Simulation summary

Crystal & Space group & System & Method & Remark & Result & expt. \\
\hline
K6H2ClF3 & Cm & - & r²SCAN & doubtful & m$_{h}$* (harmonic average over directions) 6.561 m₀ & - \\
Ga$_{6}$AlPSb$_{6}$ & Imm2 & - & r²SCAN & - & lattice parameter along the a axis 4.269 Å; length of lattice vector b 29.92 Å; length of lattice vector c 6.027 Å; crystal density 5.207 g/cm³; mean nearest-neighbour distance 2.572 Å & - \\
Pb$_{5}$S$_{2}$SeTe$_{2}$ & I4mm & at a pressure of 6 GPa & r²SCAN & - & volume 27.8 Å^3/atom & - \\
CsAgCdS$_{2}$ & P2/c & - & PET-OMAD-S (machine-learned potential) & - & shear modulus (VRH average) 8.55 GPa; VRH-averaged elastic modulus E 22.47 GPa; Hill-averaged Poisson ratio 0.314; speed of sound (longitudinal, polycrystalline) 2.491 km/s; isotropic aggregate V$_{S}$ 1.298 km/s; Debye temperature Θ$_{D}$ from the average sound velocity 143.6 K & - \\
TlVF$_{8}$ & Amm2 & ε_[001] = -1%, uniaxial & r²SCAN & doubtful & m$_{h}$* (harmonic average over directions) 0.876 m₀ & - \\
Hf$_{2}$Nb$_{3}$CrN$_{6}$ & P3m1 & - & LDA & - & net spin moment 0.14 μ_B/atom & - \\
C$_{6}$H$_{3}$I$_{2}$NSe$_{3}$ & P$\bar{1}$ & - & TASK & doubtful & m$_{h}$* (harmonic average over directions) 2.613 m₀ & - \\
NiPt5Zn4 & P4/mmm & - & rVV10 & - & net spin moment 0.11 μ_B/atom & - \\
Mg2Zn3S2Se3 & Imm2 & +2% biaxial strain in the (010) plane, other dimensions held & HSE06 & - & theoretical energy gap 2.74 eV & - \\
LiCdI$_{3}$ & C2/m & - & PBEsol+D3(BJ) & - & theoretical minimum direct band gap 2.406 eV & - \\
CuAlS$_{2}$ & Cm & - & PBEsol & - & theoretical energy gap 0.00 eV & CuAlS2 (I-42d): band gap = 3.49 eV (300 K, optical) \\
rutile MgF$_{2}$ & - & - & PBEsol+D3 & - & wavenumber of the lowest-lying optical phonon at the Brillouin zone centre (negative if imaginary) 71.00 cm⁻¹ & - \\